At the M06-2X level, Al2 Ba1 Bi2 O7 in R32, no. 155 (-3% strain along the [0001] axis, no transverse cell relaxation) shows a calculated band gap E_g of 7.3 eV.
According to WC, In1 Ni2 in P3̄m1, no. 164 has a calculated band gap E_g of 0.0 eV.
According to HSEsol, O6 Si2 Sn1 in C2, no. 5 has a calculated band gap E_g of 5.1 eV.
According to HSE06, Cd1 O8 Zn7 in P3m1, no. 156 (ε_biax = -1% in the (112̄0) plane) has a calculated band gap E_g of 1.7 eV.
According to r²SCAN, Ge2 In1 O7 Sc1 in C2/m, no. 12 has a calculated band gap E_g of 3.6 eV.
In the lab, unstrained C1 Ga2 Mo2 (P63/mmc) shows a band gap of 0 eV (metallic, no gap). At the LDA level, C1 Ga2 Mo2 in P6₃/mmc, no. 194 (uniaxial [0001] strain of +0.8%) shows a calculated band gap E_g of 0.0 eV.
According to HSE03, Ca4Cu8PbGeAs6 in I-42m has a calculated band gap E_g of 0.0 eV.
According to HSE06, Pt2 Tl3 in P3̄m1, no. 164 has a calculated band gap E_g of 0.0 eV.
At the HSE06+D3 level, N1 S2 in P1̄, no. 2 (4.5 GPa) shows a calculated band gap E_g of 2.0 eV.
According to HSE06, Al2 Ge1 Se1 in I4̄2d, no. 122 (ε_biax = -0.8% in the (001) plane) has a calculated band gap E_g of 1.8 eV.
According to HSE06, O3 Pb1 V1 in P4/mmm, no. 123 has a calculated band gap E_g of 0.0 eV.
At the HSEsol level, Au1 Mg1 Sb1 in F4̄3m, no. 216 (ε_biax = -2% in the (001) plane) shows a calculated band gap E_g of 0.0 eV.
At the OFR2 level, Ga1 Pd3 in P6₃/mmc, no. 194 shows a calculated band gap E_g of 0.0 eV.
Experimentally, unstrained C1 Cu1 N1 S1 (P63mc) has a band gap of 3.6 eV. At the WC level, C1 Cu1 N1 S1 in P6₃mc, no. 186 (uniaxial [11̄00] strain of -2.4%) shows a calculated band gap E_g of 1.8 eV.
According to GW (G₀W₀@PBE), GaAl2P3 in P3m1 has a calculated band gap E_g of 2.2 eV.
Measurements on unstrained ZrO2 (tetragonal, P42/nmc) find a band gap of 5.8 eV. At the GGA-PBEsol level, t-zirconium oxide ([100]–[001] shear strain: +1.5%) shows a calculated band gap E_g of 4.0 eV.
At the MS2 level, Al1 As3 Ga2 in I4̄m2, no. 119 ((001) biaxial strain, ε_∥ = +2.4%, ε_⊥ = 0) shows a calculated band gap E_g of 1.0 eV.
According to HSE06, Fe2 O3 Pr2 Se2 in I4/mmm, no. 139 (ε_biax = -1.5% in the (001) plane) (remark: doubtful) has a calculated band gap E_g of 0.9 eV.
At the r²SCAN level, Al1 Fe4 Si2 V1 in R3̄m, no. 166 (R3̄m-ordered, unlike-pair fraction 100%) shows a calculated band gap E_g of 0.7 eV.
According to evGW0@PBEsol, Cd3 Hg5 O8 in P1, no. 1 (6 GPa) has a calculated band gap E_g of 1.4 eV.
At the mBJ level, Ge2 Se3 Sn4 Te3 in P2/m, no. 10 shows a calculated band gap E_g of 0.0 eV.
According to r²SCAN+D3(BJ)-ATM, InGa3Al2N6 in C222 (-3% biaxial strain in the (001) plane) has a calculated band gap E_g of 2.3 eV.
At the HSE06 level, As3 B2 In4 N3 in P3m1, no. 156 shows a calculated band gap E_g of 0.0 eV.
According to vdW-DF3-opt1, Ca5 Ir3 S12 in P6̄2m, no. 189 has a calculated band gap E_g of 0.0 eV.